Calculated properties

r2SCAN run on TaHfC2 (R-3m, rhombohedral) (remark: doubtful: it includes the strain energy of another functional's geometry) finished: energy of formation = -1.0 eV per atom
r2SCAN+rVV10 run on hafnium(IV) selenide, 2D slab finished: ionization potential = 5.8 eV
PBE run on WTaC2 (P4/mmm, tetragonal), (100) plane strained biaxially by +3.6% finished: density of states within about 0.2 eV of the Fermi level = 0.456 states/eV per atom, mean Fermi velocity = 7.318 10⁵ m/s, mean in-plane stress, positive in tension = 20.95 GPa
PBEsol run on Ni (Fm-3m) finished: elastic constant C12 = 182.1 GPa, elastic constant C44 = 153.8 GPa, largest spin moment on one atom = 0.659 μB [measured: C12 150 GPa (10 MHz pulse-echo), C44 124.2 GPa (fcc), ordered moment 0.6 μB (fcc, for Ni, 0 K, neutron diffraction)]